Computed values

- aluminate sodalite Cd$_{4}$Al$_{6}$O$_{12}$S: r2SCAN meta-GGA calculated band gap 3.37 eV
- HfPd$_{3}$ (1 1 1) surface (Pm-3m, cubic): RPBE RPBE ΔE$_{ads}$(*C) 3.82 eV, RPBE ΔE$_{ads}$(*O) -0.19 eV, RPBE adsorption energy of C relative to that of O 4.02 eV
- BaOsO5 (R32): r2SCAN+rVV10 net spin moment 0.00 μB/atom
- Sb$_{2}$Se$_{3}$ (diantimony triselenide) (P2$_{1}$/c, monoclinic): r2SCAN+rVV10 enthalpy of formation -0.26 eV per atom [expt.: Sb2Se3 (Pnma): formation enthalpy -128 kJ/mol, or -0.265 eV per atom (at 298.15 K, by direct synthesis calorimetry)]